Simulation summary

Formula  Symmetry  System  Functional  Remark  Result  measured
AlB2-type chromium diboride  -  -  GGA-PBEsol  -  density of states N(E) averaged over approximately EF ± 0.4 eV 0.678 states/eV per atom; maximum site-projected spin moment 1.130 Bohr magnetons  ordered moment = 0.5 μB (hexagonal C32 (AlB2-type), single crystal, for Cr, neutron scattering)
B20 nickel monosilicide  P213, #198  (001) surface, t_film = 8.9 Å  GGA-PBEsol  -  surface formation energy 1.08 J/m^2  -
Li4Zn4As3P  P-43m  -  GGA-PBE  -  mean atomic volume 17.3 Å3/atom  -
Ti3CN2  P-3m1, #164  B replacing N, doped with 12.5% boron  r²SCAN  -  cell parameter a 3.030 Å; cell length c 7.418 Å; ⟨dNN⟩ (dopant site, 6-fold coordination) 2.156 Å; relative variation of the volume per atom 1.415 %  -
Li8BC7  C2/m, #12  widely separated impurity pair  GGA-PBE  -  calculated widest DOS gap near the Fermi level EF 1.558 eV; calculated energy separation between the highest filled and lowest empty states 0.702 eV  -
NbMoB4  P6/mmm, #191  (11-20) surface, t_film = 9.2 Å  SevenNet-l3i5 (machine-learned potential)  -  surface formation energy 1.65 J/m^2  -
Sc3RuIr2P3  Amm2  -  GGA-PBE  -  density of states N(E) averaged over approximately EF ± 0.4 eV 0.468 states/eV per atom  -
PbFCl  P63/mmc, #194  (11-20) surface, t_film = 8.5 Å  LDA  -  conduction band minimum below the vacuum level 3.03 eV  -
HgGeNAs  P3m1, #156  (11-20) surface, t_film = 7.7 Å  GGA-PBE  -  valence band maximum below the vacuum level 5.18 eV  -
osbornite (titanium nitride)  -  (001) surface, t_film = 6.4 Å  WC  doubtful: it includes the strain energy of another functional's geometry  surface formation energy 1.52 J/m^2  -
TiNbO4  Cmmm, #65  -  GGA-PBEsol  -  mean atomic volume 11.0 Å3/atom  -
CaNi2P2  I4/mmm, #139  (100) surface, t_film = 7.7 Å  GGA-PBEsol  -  surface formation energy 1.38 J/m^2  -